Calculated properties

## IrTa3O9 in P6322, No. 182, gap: HSE06, wavelength: 589, thickness: 500
r2SCAN with independent particles and HSE06's gap results
spread in the absorption edge across light polarizations: 0.00 eV
absorption coefficient at 589 nm: 0.00 per μm
theoretical maximum solar cell efficiency for a film 500 nm thick: 1.5 %
ion-clamped dielectric constant within the independent-particle approximation (IPA): 5.67
Abbe value: 16.4

## Mn3NbO8 in P1, No. 1, gap: HSE06, wavelength: 163, thickness: 500
r2SCAN with independent particles and HSE06's gap results
spread in the absorption edge across light polarizations: 0.04 eV
absorption coefficient at 163 nm: 143.23 per μm
theoretical maximum solar cell efficiency for a film 500 nm thick: 8.1 %
ion-clamped dielectric constant within the independent-particle approximation (IPA): 6.64

## B6O7N5H11 in P21, No. 4, gap: HSE06, wavelength: 589, thickness: 500
r2SCAN with independent particles and HSE06's gap results
spread in the absorption edge across light polarizations: 0.15 eV
absorption coefficient at 589 nm: 0.00 per μm
theoretical maximum solar cell efficiency for a film 500 nm thick: 0.0 %
ion-clamped dielectric constant within the independent-particle approximation (IPA): 2.52
Abbe value: 57.3

## Mg2TeS in P63/mmc, No. 194
r2SCAN+rVV10 with independent particles and HSE06's gap results
spread in the absorption edge across light polarizations: 0.02 eV
ion-clamped dielectric constant within the independent-particle approximation (IPA): 6.50
theoretical maximum solar cell efficiency for a film 500 nm thick: 4.2 %
absorption coefficient at 589 nm: 0.18 per μm

## LiAgMgGeTe4 in I-4, gap: HSE06, wavelength: 248, thickness: 500
r2SCAN with independent particles and HSE06's gap results
spread in the absorption edge across light polarizations: 0.05 eV
absorption coefficient at 248 nm: 78.64 per μm
theoretical maximum solar cell efficiency for a film 500 nm thick: 23.7 %
ion-clamped dielectric constant within the independent-particle approximation (IPA): 7.25

## CuAu-ordered Ga2SbAs in P-4m2, No. 115
r2SCAN with independent particles and HSE06's gap results
spread in the absorption edge across light polarizations: 0.13 eV
ion-clamped dielectric constant within the independent-particle approximation (IPA): 12.29
theoretical maximum solar cell efficiency for a film 500 nm thick: 22.8 %
absorption coefficient at 589 nm: 8.35 per μm

## epsilon-gallium(II) selenide
r2SCAN with independent particles and HSE06's gap results
spread in the absorption edge across light polarizations: 1.24 eV
ion-clamped dielectric constant within the independent-particle approximation (IPA): 7.38
theoretical maximum solar cell efficiency for a film 500 nm thick: 19.7 %
absorption coefficient at 589 nm: 1.18 per μm
expt.: electronic permittivity = 7.45 (in the basal plane, infrared channel spectra)

## GeSe (germanium monoselenide) in C2/m, No. 12
r2SCAN with independent particles and HSE06's gap results
spread in the absorption edge across light polarizations: 0.17 eV
ion-clamped dielectric constant within the independent-particle approximation (IPA): 8.74
theoretical maximum solar cell efficiency for a film 500 nm thick: 12.7 %
absorption coefficient at 589 nm: 8.39 per μm

## GaGe2AsH2Cl2 in P3m1, No. 156
r2SCAN with independent particles and HSE06's gap results
spread in the absorption edge across light polarizations: 2.89 eV
ion-clamped dielectric constant within the independent-particle approximation (IPA): 5.98
theoretical maximum solar cell efficiency for a film 500 nm thick: 30.0 %
absorption coefficient at 589 nm: 6.50 per μm

## Li2Ca11Si4S14 in P-3m1, No. 164
r2SCAN+rVV10 with independent particles and HSE06's gap results
spread in the absorption edge across light polarizations: 2.07 eV
ion-clamped dielectric constant within the independent-particle approximation (IPA): 5.31
theoretical maximum solar cell efficiency for a film 500 nm thick: 24.4 %
absorption coefficient at 589 nm: 1.54 per μm

## Ti4O7 in P1, gap: own, wavelength: 589, thickness: 30
r2SCAN+U with independent particles and r2SCAN+U's gap results
spread in the absorption edge across light polarizations: 0.02 eV
absorption coefficient at 589 nm: 6.19 per μm
theoretical maximum solar cell efficiency for a film 30 nm thick: 9.2 %
ion-clamped dielectric constant within the independent-particle approximation (IPA): 9.17

## BaWO3F2 in P21, No. 4, gap: HSE06, wavelength: 355, thickness: 500
r2SCAN with independent particles and HSE06's gap results
spread in the absorption edge across light polarizations: 0.32 eV
absorption coefficient at 355 nm: 0.00 per μm
theoretical maximum solar cell efficiency for a film 500 nm thick: 0.0 %
ion-clamped dielectric constant within the independent-particle approximation (IPA): 3.19
Abbe value: 33.6

## ZnSi7As2 in I-4m2, No. 119
r2SCAN with independent particles and HSE06's gap results
spread in the absorption edge across light polarizations: 0.22 eV
ion-clamped dielectric constant within the independent-particle approximation (IPA): 10.95
theoretical maximum solar cell efficiency for a film 500 nm thick: 13.1 %
absorption coefficient at 589 nm: 2.68 per μm

## CdMnO3 in Pnma, No. 62
r2SCAN+U with independent particles and r2SCAN+U's gap results
spread in the absorption edge across light polarizations: 0.17 eV
ion-clamped dielectric constant within the independent-particle approximation (IPA): 10.91
absorption coefficient at 589 nm: 19.01 per μm
theoretical maximum solar cell efficiency for a film 50 nm thick: 11.2 %

## Al3NbO6 in P63/mmc, No. 194
r2SCAN+rVV10 with independent particles and HSE06's gap results
spread in the absorption edge across light polarizations: 0.69 eV
ion-clamped dielectric constant within the independent-particle approximation (IPA): 5.06
theoretical maximum solar cell efficiency for a film 500 nm thick: 6.0 %
absorption coefficient at 589 nm: 0.00 per μm

## In2GaSiSe3 in P-3m1, No. 164
r2SCAN with independent particles and HSE06's gap results
spread in the absorption edge across light polarizations: 1.20 eV
ion-clamped dielectric constant within the independent-particle approximation (IPA): 8.15
theoretical maximum solar cell efficiency for a film 500 nm thick: 26.2 %
absorption coefficient at 589 nm: 2.23 per μm

## Rb2Te2 in Pbam, No. 55
r2SCAN+rVV10 with independent particles and HSE06's gap results
spread in the absorption edge across light polarizations: 1.36 eV
ion-clamped dielectric constant within the independent-particle approximation (IPA): 5.22
theoretical maximum solar cell efficiency for a film 500 nm thick: 19.2 %
absorption coefficient at 589 nm: 10.17 per μm

## LaDyTi2O5S2 in I4mm, No. 107, gap: HSE06, wavelength: 589, thickness: 500
r2SCAN with independent particles and HSE06's gap results
spread in the absorption edge across light polarizations: 0.03 eV
absorption coefficient at 589 nm: 0.16 per μm
theoretical maximum solar cell efficiency for a film 500 nm thick: 7.4 %
ion-clamped dielectric constant within the independent-particle approximation (IPA): 5.71

## MnPdO4 in P2/c, gap: HSE06, wavelength: 193, thickness: 500
r2SCAN+U with independent particles and HSE06's gap results
spread in the absorption edge across light polarizations: 0.39 eV
absorption coefficient at 193 nm: 150.15 per μm
theoretical maximum solar cell efficiency for a film 500 nm thick: 22.2 %
ion-clamped dielectric constant within the independent-particle approximation (IPA): 9.55

## MgBeTi2V2O8 in C2221, No. 20, gap: own, wavelength: 589, thickness: 30
r2SCAN+U with independent particles and r2SCAN+U's gap results
spread in the absorption edge across light polarizations: 0.03 eV
absorption coefficient at 589 nm: 41.48 per μm
theoretical maximum solar cell efficiency for a film 30 nm thick: 18.1 %
ion-clamped dielectric constant within the independent-particle approximation (IPA): 7.11

## orthorhombic BFO, gap: HSE06, wavelength: 496, thickness: 200
r2SCAN+U with independent particles and HSE06's gap results
spread in the absorption edge across light polarizations: 0.14 eV
absorption coefficient at 496 nm: 0.00 per μm
theoretical maximum solar cell efficiency for a film 200 nm thick: 3.0 %
ion-clamped dielectric constant within the independent-particle approximation (IPA): 6.69
Abbe value: 11.4

## Ta2V4O9 in P-3c1, No. 165
r2SCAN+U with independent particles and r2SCAN+U's gap results
spread in the absorption edge across light polarizations: 0.05 eV
ion-clamped dielectric constant within the independent-particle approximation (IPA): 6.57
absorption coefficient at 589 nm: 22.18 per μm
theoretical maximum solar cell efficiency for a film 50 nm thick: 21.3 %

## chalcopyrite zinc germanium arsenide in I-42d, No. 122, gap: own, wavelength: 589, thickness: 500
r2SCAN with independent particles and r2SCANh's gap results
spread in the absorption edge across light polarizations: 0.10 eV
absorption coefficient at 589 nm: 7.40 per μm
theoretical maximum solar cell efficiency for a film 500 nm thick: 29.0 %
ion-clamped dielectric constant within the independent-particle approximation (IPA): 11.87

## CsAu (cesium auride) in Fm-3m, No. 225
r2SCAN with independent particles and HSE06's gap results
spread in the absorption edge across light polarizations: 0.00 eV
ion-clamped dielectric constant within the independent-particle approximation (IPA): 4.36
theoretical maximum solar cell efficiency for a film 500 nm thick: 12.4 %
absorption coefficient at 589 nm: 0.00 per μm